DFT results

triclinic C₁₁H₈BrN₃O in P1̄, at p = 2 GPa by r2SCAN+D3(BJ) -> calculated direct band gap 2.308 eV
wurtzite InSb in P63mc, +2.25% shear strain between [11-20] and [0001] by HSE -> calculated direct band gap 0.317 eV; vs measured: unstrained InSb (sphalerite, F-43m): band gap = 0.18 eV (at Γ)
Cs2AuRhF6 in Fm-3m by DD-r2SCANH -> calculated direct band gap 3.955 eV, optical transition energy (median) 11.68 eV
K2BaSnI6 in R3, at 4 GPa by HSE -> calculated direct band gap 3.474 eV, hole conductivity effective mass (directional harmonic mean) 2.029 mₑ
orthorhombic BaYAgSe₃ in Cmcm by evGW0@r2SCAN -> calculated direct band gap 2.689 eV
rhombohedral Cd₆S₅Te in R3, uniaxial strain ε = +1% along [11̄00] by r2SCANh -> calculated direct band gap 1.911 eV
cubic Ne in Fm3̄m by GGA-PBEsol -> calculated direct band gap 11.99 eV; vs measured: Ne (Fm-3m): band gap = 21.58 eV (at an unstated temperature, by optical transmission, on a film)
rhombohedral CeNF in R3̄m, +3.6% shear, axes [11̄00] and [0001] by HSE -> calculated direct band gap 2.254 eV, strain-induced change in total energy 4.242 meV per atom, shear component of the stress tensor 2.655 GPa
monoclinic InGa₅P₂As₄ in Pm, -1.2% (001) biaxial strain by HSE -> calculated direct band gap 1.383 eV, hole conductivity effective mass (directional harmonic mean) 0.182 mₑ, strain-induced change in total energy 3.559 meV per atom, average in-plane normal stress (+ tensile, − compressive) -2.113 GPa
triclinic C₄H₆O₂Se₂ in P1̄, in the unit cell of C₄H₆O₂S₂ by GGA-PBEsol -> calculated direct band gap 1.732 eV
monoclinic K₄NaLiB₂P₄ in Cm by WC -> calculated direct band gap 1.942 eV
monoclinic C₈H₈Br₄ in P2₁/c, +1.5% (001) biaxial strain by HSE06+D3 -> calculated direct band gap 4.587 eV, hole conductivity effective mass (directional harmonic mean) 1.692 mₑ, strain-induced change in total energy 0.194 meV per atom, average in-plane normal stress (+ tensile, − compressive) 0.220 GPa
monoclinic Sr₁₂Si₃GeO₄ in Pm, uniaxial ε_[001] = +3%, ε_⊥ = 0 by CAM-B3LYP -> calculated direct band gap 3.295 eV
tetragonal BaScGeF in P4/nmm by B1WC -> calculated direct band gap 1.615 eV
orthorhombic Y₃BiO₇ in Cmcm by mBEEF -> calculated direct band gap 1.992 eV
hexagonal BaHOBr in P6₃mc by optB88-vdW -> calculated direct band gap 4.577 eV
monoclinic ordered MoTe₁.₇₅Se₀.₂₅ in Cm, biaxially strained by -3.6% in the (100) plane, cell otherwise fixed by r²SCAN -> calculated direct band gap 0.916 eV
orthorhombic CsMg₃ZnNAs₂ in Pmm2 by sX-LDA -> calculated direct band gap 0.419 eV
monoclinic RbSeO₂F in P2₁/m by HSE -> calculated direct band gap 5.219 eV
AgSbS2 in Pnma, +1% biaxial strain in the (010) plane, other dimensions held by HSE -> calculated direct band gap 1.944 eV, hole conductivity effective mass (directional harmonic mean) 1.381 mₑ, strain-induced change in total energy 0.877 meV per atom, average in-plane normal stress (+ tensile, − compressive) 0.675 GPa; vs measured: unstrained AgSbS2 (miargyrite, monoclinic, Cc): band gap = 1.72 eV (powder, diffuse reflectance spectroscopy)
rhombohedral GaAl₄P₄As in R3m, +1.2% shear, axes [0001] and [112̄0] by HSE -> calculated direct band gap 2.734 eV, hole conductivity effective mass (directional harmonic mean) 0.344 mₑ, optical transition energy (median) 5.594 eV
trigonal Zn₈S₅Se₂Te in P3m1, +0.75% (0001) biaxial strain by LDA -> calculated direct band gap 0.243 eV
orthorhombic CsRb₃Pt₂Sb₄ in Amm2 by r²SCAN -> calculated direct band gap 0.955 eV
cubic CaH₂ in Fm3̄m by B3PW91 -> calculated direct band gap 4.509 eV, optical transition energy (median) 8.116 eV